Simulation summary

tetragonal Cs3Ag2I in P4/mmm | PBEsol+D3(BJ) (remark: doubtful: it includes the strain energy of another functional's geometry) | ΔHf -0.42 eV atom⁻¹
Fe2CuCo2NiGa2 in P-4m2 | SevenNet-l3i5 (machine-learned potential) | ΔHf -0.19 eV atom⁻¹
tetragonal TaTiCo6 in I4mm, 1/1 SL | EAM (force field) | atomic volume 12.5 A^3/atom
CuNi in P-6m2, 3 + 3 superlattice | CHGNet 0.3.0 (machine-learned potential) | atomic volume 11.2 A^3/atom
orthorhombic YZrCoNiAl in Pmm2, 2/2 SL | DFT-PBEsol | ΔHf -0.44 eV atom⁻¹
orthorhombic tungsten tetraboride in Immm | PET-OMat-S (machine-learned potential) | K0 269 GPa [experimental value: WB4 (hexagonal hP10, P63/mmc): bulk modulus 262.5 GPa (single crystal, 295 K, single-crystal X-ray diffraction under pressure to 54 GPa)]
monoclinic MoWAg2CuAl3 in Pm, 2/2 SL | DFT-PBEsol | calculated E_gap 0.00 eV
orthorhombic RuSb in Pnma | SevenNet-0 (machine-learned potential) | ΔHf -0.17 eV atom⁻¹
rhombohedral Ba3PtPd8 in R-3m | DFT-HSE06 | DOS within ~0.4 eV of EF 0.484 states/eV per atom
tetragonal Fe2ZnSi in P4/mmm | DFT-PBEsol | cell parameter a 2.764 Å | unit-cell parameter c 5.743 Å | calculated density 7.765 g/cm³ | average nearest-neighbor distance ⟨dNN⟩ 2.386 Å | mean interatomic distance between iron and its 13 nearest neighbouring atoms 2.543 Å
rhombohedral RbCsKCu3P2 in R-3m, 2/2 SL | DFT-r2SCAN | CBM effective mass 0.48 m_0
monoclinic ordered Hf0.5Zr0.5O2 in Pm, 1/1 SL | DFT-PBEsol (remark: doubtful) | CBM effective mass 1.19 m_0
hexagonal Ag2B in P6_3/mmc | PET-OMat-S (machine-learned potential) | atomic volume 14.4 A^3/atom
LaFeC2 in Cc | DFT-HSE06 | net magnetic moment μ 0.37 μ_B/atom
rhombohedral Zr2InN in R-3m | DFT-PBEsol | DOS within ~0.4 eV of EF 0.417 states/eV per atom
tetragonal Mn2FeIr2CoAl2 in P-4m2 | HISS | atomic volume 13.8 A^3/atom
Ti2AgAu in Pmm2, 1 + 1 superlattice | v2-sregTM | net magnetic moment μ 0.53 μ_B/atom
monoclinic CoAgCu4 in C2/m, 2/2 SL | DFT-PBEsol | calculated density 9.575 g/cm³ | average nearest-neighbor distance ⟨dNN⟩ 2.466 Å | cell parameter a 4.444 Å | b 7.755 Å | unit-cell parameter c 8.475 Å | lattice parameter β (conventional cell) 90.21 deg
orthorhombic Sc8FeRuCo2 in P2_12_12, 2/2 SL | DFT-r2SCAN | calculated density 4.667 g/cm³ | average nearest-neighbor distance ⟨dNN⟩ 2.697 Å | cell parameter a 5.731 Å | b 6.279 Å | unit-cell parameter c 12.54 Å | mean interatomic distance between ruthenium and its 10 nearest neighbouring atoms 2.762 Å
monoclinic VPdIr2Pt2 in Cm, 2/2 SL | DFT-HSE06 | atomic volume 14.2 A^3/atom
rhombohedral Ti2ZnN in R-3m | WC (remark: doubtful: it includes the strain energy of another functional's geometry) | ΔHf -1.24 eV atom⁻¹
TiVB2 in P21/c, 2 + 2 superlattice | LAK | DOS within ~0.4 eV of EF 0.390 states/eV per atom
boron monoselenide, sheet, 180°-twisted bilayer with Se in the hollow position | HISS | ionization energy 6.36 eV
Ba4PbP in P4/mmm | HSEsol | atomic volume 42.0 A^3/atom
tetragonal GdZn2Si2 in I4/mmm | MACE-MPA-0 (machine-learned potential) | ΔHf -0.37 eV atom⁻¹
cubic Ca3MgC in Pm-3m | DFT-HSE06 | highest phonon frequency at q = 0 for the cell used in the calculation 287.2 cm-1 | Poisson's ratio (Hill) 0.303 | polycrystalline longitudinal sound velocity 5.708 km/s | polycrystalline transverse sound velocity 3.033 km/s | elastic Debye temperature θD 333.3 K
W4RuRhAg2 in P4/mmm, 1 + 1 superlattice | SCAN (remark: doubtful: it includes the strain energy of another functional's geometry) | ΔHf 0.46 eV atom⁻¹
orthorhombic TaCoPtAl in Pmma | MACE-MPA-0 (machine-learned potential) | K0 216 GPa
monoclinic Ti2Rh in C2/m | HISS | atomic volume 15.4 A^3/atom
tetragonal ordered CaPd2Sn0.5Ge0.5Si in P4mm, 2/2 SL | DFT-HSE06 | atomic volume 19.0 A^3/atom
SrPb2 in P-3m1 | vdW-DF2 | K0 26 GPa
tetragonal MgAgHf2Zr2Pd2 in P4mm, 2/2 SL | DFT-r2SCAN | calculated density 9.443 g/cm³ | average nearest-neighbor distance ⟨dNN⟩ 2.853 Å | cell parameter a 3.327 Å | unit-cell parameter c 28.10 Å | mean interatomic distance between magnesium and its 13 nearest neighbouring atoms 3.111 Å | mean interatomic distance between silver and its 13 nearest neighbouring atoms 3.039 Å